Computed values

HfZrS2Te2 (Cm), (100) plane strained biaxially by -1%; r²SCAN+D3(BJ); volume per atom: 26.7 A^3/atom
Heusler TiCo2Al, [110] axis strained uniaxially by +1%; EAM (force field) (remark: without LO-TO splitting); highest optical phonon frequency at Γ: 281 1/cm
MnVF6 (R-3); DFT-PBEsol; volume per atom: 12.8 A^3/atom
manganese disilicide (P4/mmm); WC; net magnetization: 0.13 μB per atom
Cs3KPb4O6 (R3); MACE-MPA-0 (machine-learned potential); transverse acoustic velocity vT in polycrystalline form: 1.270 km/s; θD from elastic constants: 140.1 K
zinc-blende InP (F-43m), +1.2% shear strain between [110] and [001]; DFT-PBEsol (remark: without LO-TO splitting); highest optical phonon frequency at Γ: 297 1/cm; vs measured: unstrained InP (zinc blende, F-43m): highest zone-centre phonon = 305 cm⁻¹ (single crystal, 300 K, Raman scattering)
In4Ga3P3As4 (R3m), [0001] axis strained uniaxially by -1.5%; hybrid DFT (HSE06); calculated Eg (direct): 0.761 eV; strain energy per atom: 2.183 meV per atom; tension-positive uniaxial stress: -1.865 GPa
Na3AuS2 (R-3c); DFT (r2SCAN); wavenumber of the lowest-lying optical phonon at the Brillouin zone centre (negative if imaginary): 57.81 1/cm; average high-frequency dielectric constant: 3.995; n_avg (long-wavelength limit, mean over directions): 1.999; optical birefringence (extraordinary minus ordinary): 0.392
CeNI (P4/nmm); rVV10; wavenumber of the lowest-lying optical phonon at the Brillouin zone centre (negative if imaginary): 58.20 1/cm
Cs2H2S (C2/c); WC; electron effective mass m*: 0.47 m_e
tetradymite-type Sb2SeTe2 (R-3m); optB88-vdW; enthalpy of formation: -0.22 eV atom⁻¹
YAl3C3 (P63/mmc); PET-MAD-S 1.6 (machine-learned potential); enthalpy of formation: -0.48 eV atom⁻¹
VRe (Pm-3m); DFT-PBEsol; enthalpy of formation: -0.36 eV atom⁻¹
CuNi2Sn (P4/mmm); DFT-PBEsol; volume per atom: 12.8 A^3/atom; vs measured: CuNi2Sn (Fm-3m): volume = 13.05 Å³/atom (diffraction)
ordered Mg0.8Zn0.2Se (R3m); B1WC; calculated Eg (direct): 2.924 eV
Rh2CuIn3 (Cmmm); PBEsol+DMFT; largest paramagnetic-state d-shell local moment at long times: 0.068 μB; max. d-shell μ_inst: 1.121 μB; ratio of the quasiparticle effective mass to the band mass: 1.089
Ag2GeS2Te (Cmc21), +3% shear strain between [010] and [001]; DFT (r2SCAN); calculated band-gap energy: 0.80 eV
ScGe2SbSe5 (Cm); DFT-PBEsol; electron effective mass m*: 0.14 m_e
In6P3AsSb2 (P3m1), [1-100] axis strained uniaxially by -1%; SG4 (remark: without LO-TO splitting); highest optical phonon frequency at Γ: 314 1/cm
CsBiTe2 (R-3m); DFT-PBEsol; enthalpy of formation: -0.61 eV atom⁻¹
ordered Ge0.5Si2.5C (Pmm2); DFT (r2SCAN) (remark: without LO-TO splitting); highest optical phonon frequency at Γ: 675 1/cm
ZnAlAsS (R3m), (10-10) plane strained biaxially by +1%; hybrid DFT (HSE06); calculated band-gap energy: 2.14 eV
KRbAgRhF6 (F-43m); OFR2; calculated band-gap energy: 1.57 eV
RbPt2Se3 (R-3m); hybrid DFT (HSE06); volume per atom: 27.5 A^3/atom
CuGaSn2O6 (R3); SevenNet-l3i5 (machine-learned potential); volume per atom: 11.8 A^3/atom
ordered In0.25Al0.75Bi (Cm); AM05; wavenumber of the lowest-lying optical phonon at the Brillouin zone centre (negative if imaginary): 28.05 1/cm
Ca4Bi2O (I4/mmm); mBEEF; calculated band-gap energy: 1.17 eV
Ag2Al2STeSe2 (C2); MS0; calculated Eg (direct): 1.799 eV
Sc2ZrO (P63/mmc); PBEsol+U; D(E) averaged from about 0.2 eV below to about 0.2 eV above EF: 0.774 states/eV per atom
KGdPo2 (P63/mmc); DFT-PBEsol; θD from elastic constants: 143.6 K
Mg5ZnO6 (P2/m); DFT (r2SCAN); direction-averaged lattice contribution to the thermal conductivity at 300 K: 17.72 W m-1 K-1; isotopically pure lattice thermal conductivity κ_pure at 300 K, averaged over x, y and z: 18.64 W m-1 K-1
NiAs-type PtSn (P63/mmc), under biaxial strain of +1.6% in the (11-20) plane, other dimensions fixed; WC; calculated band-gap energy: 0.00 eV; vs measured: unstrained PtSn (B8_1, P63/mmc): band gap = 0 eV (a metal, no gap)